DFT results

MoReSn2S8 [P3m1] (under biaxial strain of -1% in the (0001) plane) was studied in PBE+D3(BJ), where its lattice constant a equals 3.359 angstrom, its c-axis length equals 23.66 angstrom, its D_calc equals 5.573 g/cm³, its mean nearest-neighbour (NN) spacing equals 2.487 angstrom, its minimum distance from Mo to its nearest neighbors equals 2.450 angstrom and its largest Mo–ligand distance in the first coordination shell equals 2.453 angstrom.
TaMo3S5Te3 [Pm] was studied in r2SCAN+D3(BJ), where its lattice constant a equals 5.786 angstrom, its length of lattice vector b equals 3.244 angstrom, its c-axis length equals 13.36 angstrom, its D_calc equals 6.701 g/cm³, its mean nearest-neighbour (NN) spacing equals 2.496 angstrom and its angle β between the conventional lattice vectors a and c equals 90.35 deg.
Within rev-vdW-DF2, NbPI [P-6m2] is found to have a lattice constant a of 3.716 angstrom, a c-axis length of 12.63 angstrom, a D_calc of 5.514 g/cm³ and a mean nearest-neighbour (NN) spacing of 2.649 angstrom.
PdSe2O5 [C2/c] (under biaxial strain of -1% in the (010) plane) was studied in rev-vdW-DF2, where its lattice constant a equals 12.00 angstrom, its length of lattice vector b equals 5.692 angstrom, its c-axis length equals 7.014 angstrom, its D_calc equals 5.009 g/cm³, its mean nearest-neighbour (NN) spacing equals 1.774 angstrom and its minimum distance from Se to its nearest neighbors equals 1.717 angstrom. In experiments on PdSe2O5 (C2/c), a = 12.198, b = 5.55, c = 7.2 Å (193 K, X-ray diffraction, on the paper's own axes).
Fe4S3Te [P4mm] was studied in PBE+D3(BJ), where its lattice constant a equals 3.615 angstrom, its c-axis length equals 10.17 angstrom, its D_calc equals 5.585 g/cm³, its mean nearest-neighbour (NN) spacing equals 2.192 angstrom, its minimum distance from Te to its nearest neighbors equals 2.470 angstrom and its largest Te–ligand distance in the first coordination shell equals 2.470 angstrom.
Within PBEsol, Fe2PtNi [Cmmm] (under biaxial strain of +1.5% in the (010) plane) is found to have a lattice constant a of 5.202 angstrom, a length of lattice vector b of 7.202 angstrom, a c-axis length of 2.647 angstrom, a D_calc of 12.24 g/cm³, a mean nearest-neighbour (NN) spacing of 2.586 angstrom and a minimum distance from Fe to its nearest neighbors of 2.586 angstrom.
Within LDA, an isolated sheet of MoReS4 is found to have a lattice constant a of 3.061 angstrom, a length of lattice vector b of 5.412 angstrom, a mean nearest-neighbour (NN) spacing of 2.365 angstrom, a distance between the outermost atomic planes of 3.288 angstrom, a minimum distance from Mo to its nearest neighbors of 2.380 angstrom and a largest Mo–ligand distance in the first coordination shell of 2.425 angstrom.
Within PBEsol, Ge2CO6 [C2] is found to have a lattice constant a of 7.690 angstrom, a length of lattice vector b of 4.941 angstrom, a c-axis length of 5.277 angstrom, a D_calc of 4.196 g/cm³, a mean nearest-neighbour (NN) spacing of 1.548 angstrom and an angle β between the conventional lattice vectors a and c of 90.28 deg.
Ti2RuFeO6 [R3] (at 3 gigapascals) was studied in PBEsol, where its lattice constant a equals 4.757 angstrom, its c-axis length equals 14.48 angstrom, its D_calc equals 6.123 g/cm³, its mean nearest-neighbour (NN) spacing equals 1.927 angstrom, its minimum distance from Ti to its nearest neighbors equals 1.921 angstrom and its largest Ti–ligand distance in the first coordination shell equals 2.050 angstrom.
MnFe2CoNi8 [P4/mmm] was studied in PBE, where its lattice constant a equals 3.539 angstrom, its c-axis length equals 10.72 angstrom, its D_calc equals 8.600 g/cm³ and its mean nearest-neighbour (NN) spacing equals 2.493 angstrom.
β-V2N [P-31m] was studied in PBEsol, where its lattice constant a equals 4.866 angstrom, its c-axis length equals 4.510 angstrom, its D_calc equals 6.245 g/cm³, its mean nearest-neighbour (NN) spacing equals 1.977 angstrom, its minimum distance from N to its nearest neighbors equals 1.977 angstrom and its largest N–ligand distance in the first coordination shell equals 1.979 angstrom. Experimentally, it has a = 4.91, c = 4.541 Å (β, hexagonal ε-Fe2N type, at nitrogen-rich phase boundary) and a density of 5.99 g/cm³ (hexagonal, theoretical density).
In2Ga5P7 [R3m] (under biaxial strain of +0.75% in the (0001) plane) was studied in PBE, where its lattice constant a equals 4.012 angstrom, its c-axis length equals 68.30 angstrom, its D_calc equals 4.160 g/cm³, its mean nearest-neighbour (NN) spacing equals 2.408 angstrom, its minimum distance from Ga to its nearest neighbors equals 2.375 angstrom and its largest Ga–ligand distance in the first coordination shell equals 2.436 angstrom.
Hf5TaCN5 [P3m1] (at 8 gigapascals) was studied in PBE, where its lattice constant a equals 3.189 angstrom, its c-axis length equals 15.53 angstrom, its D_calc equals 14.03 g/cm³, its mean nearest-neighbour (NN) spacing equals 2.238 angstrom and its average nearest-neighbor distance at the 6-coordinate Ta site equals 2.211 angstrom.
Within r2SCAN, WTeO6 [P4/mmm] (at 5 gigapascals) is found to have a lattice constant a of 3.752 angstrom, a c-axis length of 7.489 angstrom, a D_calc of 6.416 g/cm³, a mean nearest-neighbour (NN) spacing of 1.873 angstrom, a minimum distance from O to its nearest neighbors of 1.867 angstrom and a largest O–ligand distance in the first coordination shell of 1.877 angstrom.
Within PBEsol, IrCu7 [P4/mmm] (uniaxial [110] strain of -1.5%) is found to have a lattice constant a of 3.599 angstrom, a c-axis length of 7.282 angstrom, a D_calc of 11.22 g/cm³, a mean nearest-neighbour (NN) spacing of 2.527 angstrom, a minimum distance from Ir to its nearest neighbors of 2.528 angstrom and a largest Ir–ligand distance in the first coordination shell of 2.593 angstrom.
Within PBEsol, HfTiGe2Si2 [C2] (under biaxial strain of +2.4% in the (001) plane) is found to have a lattice constant a of 5.114 angstrom, a length of lattice vector b of 8.730 angstrom, a c-axis length of 5.062 angstrom, a D_calc of 7.286 g/cm³, a mean nearest-neighbour (NN) spacing of 2.623 angstrom and a minimum distance from Si to its nearest neighbors of 2.615 angstrom.
TiSi2O6 [C222] (under biaxial strain of -0.75% in the (100) plane) was studied in PBEsol, where its lattice constant a equals 5.215 angstrom, its length of lattice vector b equals 9.385 angstrom, its c-axis length equals 5.798 angstrom, its D_calc equals 2.341 g/cm³, its mean nearest-neighbour (NN) spacing equals 1.648 angstrom and its minimum distance from O to its nearest neighbors equals 1.626 angstrom.
Within PBEsol, WC-type VC (under biaxial strain of +2% in the (0001) plane) is found to have a lattice constant a of 2.862 angstrom, a c-axis length of 2.628 angstrom, a D_calc of 5.609 g/cm³, a mean nearest-neighbour (NN) spacing of 2.111 angstrom, a minimum distance from C to its nearest neighbors of 2.111 angstrom and a largest C–ligand distance in the first coordination shell of 2.111 angstrom. Experiment gives unstrained VC (Fm-3m) a density of 5.81 g/cm³.
Within PBE, ScRuP [P-62m] (under biaxial strain of -2% in the (0001) plane) is found to have a lattice constant a of 6.429 angstrom, a c-axis length of 3.694 angstrom, a D_calc of 6.668 g/cm³, a mean nearest-neighbour (NN) spacing of 2.516 angstrom, a minimum distance from P to its nearest neighbors of 2.427 angstrom and a largest P–ligand distance in the first coordination shell of 2.676 angstrom.
PbGeSe2 [P4mm] was studied in rVV10, where its lattice constant a equals 5.173 angstrom, its c-axis length equals 4.127 angstrom, its D_calc equals 6.583 g/cm³ and its mean nearest-neighbour (NN) spacing equals 2.831 angstrom.
Within PBE+D3(BJ), SbGaSe2Te [R3m] is found to have a lattice constant a of 3.934 angstrom, a c-axis length of 28.16 angstrom, a D_calc of 6.296 g/cm³ and a mean nearest-neighbour (NN) spacing of 2.760 angstrom.
CaHBr [P4/nmm] was studied in PBE+D3(BJ), where its lattice constant a equals 3.824 angstrom, its c-axis length equals 7.778 angstrom, its D_calc equals 3.532 g/cm³, its mean nearest-neighbour (NN) spacing equals 2.532 angstrom, its minimum distance from Ca to its nearest neighbors equals 2.296 angstrom and its largest Ca–ligand distance in the first coordination shell equals 2.296 angstrom. Experimentally, it has a = 3.85, c = 7.859 Å (PbFCl type) and a density of 3.38 g/cm³ (PbClF type, 298 K).
Within PBEsol, GeSi3 [P3m1] (+2.4% biaxial strain in the (0001) plane) is found to have a lattice constant a of 3.955 angstrom, a c-axis length of 6.331 angstrom, a D_calc of 3.038 g/cm³, a mean nearest-neighbour (NN) spacing of 2.390 angstrom, a minimum distance from Si to its nearest neighbors of 2.369 angstrom and a largest Si–ligand distance in the first coordination shell of 2.420 angstrom.
Within PBEsol, CoAgCuPd [P3m1] is found to have a lattice constant a of 4.814 angstrom, a c-axis length of 8.849 angstrom, a D_calc of 9.445 g/cm³, a mean nearest-neighbour (NN) spacing of 2.499 angstrom, a minimum distance from Co to its nearest neighbors of 2.399 angstrom and a largest Co–ligand distance in the first coordination shell of 2.704 angstrom.